We ran PET-OMAD-S (machine-learned potential) on AgAlTe2 (I-42d) (+3% uniaxial strain along [100], other dimensions held) and found that its strain energy is 5.055 meV per atom and its uniaxial stress σ (positive in tension) is 1.764 GPa. We ran PBE+D3(BJ) on SnTeO4 (No. 65) (at 15 GPa) and found that its V/N is 12.8 Å^3/atom. We ran PBE+U on RbMnB3F12 (No. 8) and found that its V/N is 16.2 Å^3/atom. We ran r²SCANh on YIn2AlN4 (P2/m) and found that its calculated energy gap is 1.59 eV. We ran rSCAN on SbGaN2 (No. 156) (remark: doubtful: the gap is so narrow that the bands may be inverted) and found that its orientationally averaged effective hole mass (harmonic average) is 1.026 m_e. When Zn2InAl3O8 (No. 8) (+2% uniaxial strain along [100]) is calculated with HSE06@PBE, the calculated energy gap is 3.84 eV. We ran WC on Al3Sn (No. 223) (remark: doubtful) and found that its near-Fermi-level density of states (DOS, window half-width ≈ 0.2 eV) is 0.592 states/eV per atom. When Hf2TiC2N (No. 156) (on the lattice of Hf2ZrC2N) is calculated with PBE, the c-axis resistivity–mean free path product is 24.64 10⁻¹⁶ Ω m². When LuIn3 (Pm-3m) is calculated with PBEsol, the V/N is 23.1 Å^3/atom. In experiments on it, the volume is 23.59 Å³/atom (diffraction). When Fe3Ni2 (No. 123) (+2.4% biaxial strain in the (001) plane) is calculated with PBE, the lattice parameter along the a axis is 2.556 Å, the lattice parameter c is 17.82 Å, the volumetric mass density is 8.124 g/cc, the mean NN distance is 2.520 Å, the shortest Ni nearest-neighbour distance is 2.510 Å and the longest center-to-vertex distance in the Ni coordination polyhedron is 2.556 Å. When a sheet of MoReS4 is calculated with PBEsol (remark: doubtful: it includes the strain energy of another functional's geometry), the enthalpy of formation is -0.66 eV atom⁻¹. We ran PBEsol on HfTi3Si4 (No. 6) (-1% biaxial strain in the (001) plane) and found that its longest center-to-vertex distance in the Ti coordination polyhedron is 2.821 Å and its out-of-plane strain ε⊥ for the (001) orientation is 0.896 %. We ran PET-OMAD-S (machine-learned potential) on TiWCN (No. 160) and found that its B0 is 292 GPa. When MnSi2 (No. 140) is calculated with PBEsol, the enthalpy of formation is -0.36 eV atom⁻¹. We ran r²SCAN on Cd6HgSeTe6 (No. 8) and found that its ⟨d⟩ from the Hg site to its 4 NNs is 2.838 Å. When Ni4Si3Ge (Pm) (+3% uniaxial strain along [100], other dimensions held) is calculated with GFN1-xTB (tight binding) (remark: doubtful: it relaxed to a cell whose proportions differ from the given one's by over 8%), the strain energy is 5.625 meV per atom and the uniaxial stress σ (positive in tension) is 4.005 GPa. We ran SevenNet-0 (machine-learned potential) on AlB3N2P2 (No. 156) and found that its elastic tensor component C11 is 217.1 GPa, its elastic tensor component C12 is 239.0 GPa, its elastic tensor component C13 is 128.9 GPa, its elastic tensor component C33 is 370.6 GPa and its elastic tensor component C44 is 57.04 GPa. We ran r²SCAN on a sheet of NbReS4 (+0.8% biaxial strain in its plane) (remark: doubtful: the k-points may have missed a band edge, or a crossing of bands) and found that its me* is 0.81 m_e. When Nb2OC (No. 44) is calculated with PBEsol, the V/N is 11.0 Å^3/atom. We ran PBEsol on CaY2CrO6 (R-3) (-3% biaxial strain in the (0001) plane) and found that its total magnetic moment per atom is 0.20 μB/atom. We ran HSE06@PBE on GaAl2N3 (Immm) (+1.6% uniaxial strain along [100], other dimensions held) and found that its calculated smallest valence-to-conduction band gap at the same k-point is 4.046 eV. As measured, GaAl2N3 (alloy, P63mc) has a band gap of 4.87 eV (film, optical transmittance and reflectance). When CoNi3B2 (No. 42) (-1% uniaxial strain along [001]) is calculated with WC, the near-Fermi-level density of states (DOS, window half-width ≈ 0.2 eV) is 0.696 states/eV per atom, the spin polarization near the Fermi level is -15.05 % and the largest on-site spin moment is 0.603 μB. When TiSnO4 (Pnc2) (-2.4% uniaxial strain along [010], other dimensions held) is calculated with HSE03, the calculated energy gap is 4.25 eV. We ran PBE+U on MnFeAs2O7 (No. 5) and found that its total magnetic moment per atom is 0.00 μB/atom. We ran PBEsol on Hf2TaMoSi4 (Pmm2) and found that its V/N is 16.1 Å^3/atom. We ran PBE on MnFe (No. 221) and found that its Debye temperature (elastic) is 509.5 K. We ran PBEsol on CuGa5Se8 (No. 111) (-3.6% uniaxial strain along [110]) and found that its strain energy is 8.402 meV per atom and its uniaxial stress σ (positive in tension) is -3.267 GPa. We ran AM05 on Sr2CuWO6 (Fm-3m) (remark: doubtful: it includes the strain energy of another functional's geometry) and found that its enthalpy of formation is -2.32 eV atom⁻¹. When RuNiSi4 (No. 166) (at 4 GPa) is calculated with vdW-DF-cx, the near-Fermi-level density of states (DOS, window half-width ≈ 0.2 eV) is 0.340 states/eV per atom. When alpha-Ge3N4 is calculated with PBE, the V/N is 12.8 Å^3/atom. When α-Zr is calculated with PBE, the near-Fermi-level density of states (DOS, window half-width ≈ 0.2 eV) is 1.002 states/eV per atom and the avg. Fermi velocity vF is 3.377 10⁵ m/s. When SnGe3Si2N8 (Pm) is calculated with PBE+D3, the me* is 0.30 m_e.